Simulation summary

CsPt2P in P4/nmm | DFT (r2SCAN) | shear modulus μ: 27 GPa | elastic modulus (E): 69 GPa
KZnAs in P63/mmc | optB86b-vdW | magnetic moment: 0.00 μB per atom
RbOCN in Ama2 | r2SCAN+rVV10 | magnetic moment: 0.00 μB per atom
ScPt2B in P6222 | DFT (PBE) | magnetic moment: 0.00 μB per atom
LiBaSb in Amm2 | HSEsol | ΔH_f: -1.08 eV per atom
CsAuO2 in Cmcm | DFT (r2SCAN) | calculated minimum direct band gap: 2.25 eV
ZnZr(BO3)2 in R-3 | DFT (r2SCAN) | volume: 9.9 Å3/atom
delta-NbNi3 | DFT (PBE) | calculated density: 9.01 g/cc | E_compound − E_competing phases: -117 meV per atom | atomisation energy per atom: 5.63 eV per atom | electronic DOS g(E_F): 0.69 per eV per atom
Cs2NaYH6 in Fm-3m | DFT (r2SCAN) | ΔH_f: -0.38 eV per atom
antimony pentachloride in C2/c | r2SCAN+D4 | calculated minimum direct band gap: 2.58 eV
calcium tetraboride in P4/mbm | DFT (PBE) | shear modulus μ: 113 GPa | elastic modulus (E): 269 GPa
Ba3W2Mo2O12 in P-4m2 | r2SCAN+U | maximum on-site magnetic moment: 1.64 Bohr magnetons | saturation magnetization: 0.00 T | energy advantage of parallel spin alignment over the best alternative arrangement: -80.4 meV per magnetic atom
half-Heusler NbIrGe in F-43m | DFT (r2SCAN) | volume: 17.9 Å3/atom; vs experiment: NbIrGe (Pnma): volume 15.52 Å³/atom (diffraction)
Li2PtSi in F-43m | DFT (r2SCAN) | ΔH_f: -0.70 eV per atom
KNaCdTe2 in Cccm | hybrid DFT (HSE06) | calculated bandgap: 2.20 eV
CsH4F5 in Fdd2 | DFT (r2SCAN) | ΔH_f: -1.99 eV per atom